1. rubidium tungsten oxide (RbW2O6) (space group Fd-3m): LDA unit-cell parameter a 10.24 Å, density ρ 6.797 g/cm^3, mean nearest-neighbour distance 2.060 Å
2. zinc-blende gallium nitride: GFN1-xTB (tight binding) Hill shear modulus 54.31 GPa, aggregate Young's modulus Y (VRH) 137.2 GPa, ΔE relative to the WZ phase -10.83 meV atom⁻¹, Hill-averaged Poisson ratio 0.264, hardness (Vickers, empirical estimate) 8.201 GPa, longitudinal sound velocity vl (polycrystalline) 5.605 km s⁻¹; vs observed: Knoop hardness 1830 kgf/mm², or 17.95 GPa (zincblende); GaN (F-43m): Young's modulus 293 GPa (film, Berkovich nanoindentation); GaN (P63mc): shear modulus 118 GPa, Poisson's ratio 0.183 (298 K), longitudinal speed of sound 7.799 km/s (single crystal, average of measured single-crystal elastic constants)
3. lithium niobium oxide (Li5NbO5) (space group C2/m): r2SCAN calculated VBM–CBM gap 3.6 eV
4. calcite lutetium borate, +1% (0001) biaxial strain: r2SCAN cell volume per atom 11 Å³/atom; vs observed: unstrained LuBO3 (R-3c): volume 11.31 Å³/atom (diffraction)